{"compound": "(11-20) PtSeTe surface", "space_group": "P3m1", "system": "3.9-Å-thick slab", "method": "rev-vdW-DF2", "DOS within ~0.2 eV of EF [states/eV per atom]": 0.477}
{"compound": "ordered Ge1.5Si1.5N4", "space_group": "Pm", "system": "neutral V_Si center (site 2 of 3), 42-atom host supercell, chemical potentials taken from the elemental phases", "method": "r2SCAN", "remark": "doubtful: it includes the strain energy of another functional's geometry", "defect formation energy [eV]": 11.37}
{"compound": "Pb2SSe", "space_group": "R-3m", "system": "(11-20) surface, 4.3 Å film", "method": "optB88-vdW", "ionization potential (IP) [eV]": 4.92}
{"compound": "ordered GaTe0.25Se0.75", "space_group": "P3m1", "system": "As_Se center (site 2 of 3), As doping level: 16.7%", "method": "PBE+D3(BJ)", "a-axis length [Å]": 3.870, "cell length c [Å]": 15.85, "mean distance between the dopant and its 3 nearest neighbours [Å]": 2.422, "change in average atomic volume [%]": -0.650}
{"compound": "GST124 (GeSb2Te4)", "space_group": "R-3m", "method": "PBEsol", "a-axis length [Å]": 4.252, "cell length c [Å]": 38.72, "observed": "a = 4.25, c = 41 Å (selected-area electron diffraction)"}
{"compound": "Hf4Zr2CN5", "space_group": "Cm", "method": "vdW-DF-C09", "computed band gap [eV]": 0.00}
{"compound": "GaAl5P6", "space_group": "Cm", "system": "neutral V_P center (site 5 of 6), 36-atom host supercell, chemical potentials taken from the elemental phases", "method": "PET-OMat-S (machine-learned potential)", "defect formation energy [eV]": 3.63}
{"compound": "hexagonal GST-147", "system": "neutral Sb_Te center (site 2 of 4), cell size N_atoms = 36", "method": "rev-vdW-DF2", "mean outward relaxation of the nearest neighbours around the defect [Å]": -0.126, "greatest distance moved by any host atom [Å]": 0.129}
{"compound": "NiWO4", "space_group": "P2/c", "system": "Cr substituting for Ni, 1 in 4", "method": "rSCAN", "net μ_spin per cell [Bohr magnetons]": 8.001, "maximum local spin moment [Bohr magnetons]": 2.787}
{"compound": "(0001) Mn3Ir surface", "space_group": "P63/mmc", "system": "4.0-Å-thick slab", "method": "PBEsol", "remark": "doubtful", "surface energy per unit area [J m-2]": 2.94}
{"compound": "aluminum monoselenide (AlSe)", "space_group": "C2/m", "system": "sheet, 4 monolayers", "method": "HSE06@PBE", "computed Eg (direct) [eV]": 2.885}
{"compound": "Y2TaNbO7N", "space_group": "P1", "system": "close pair", "method": "PBEsol", "a-axis length [Å]": 6.599, "lattice parameter b [Å]": 6.565, "cell length c [Å]": 7.220, "shortest N···N pair distance d_min [Å]": 1.498}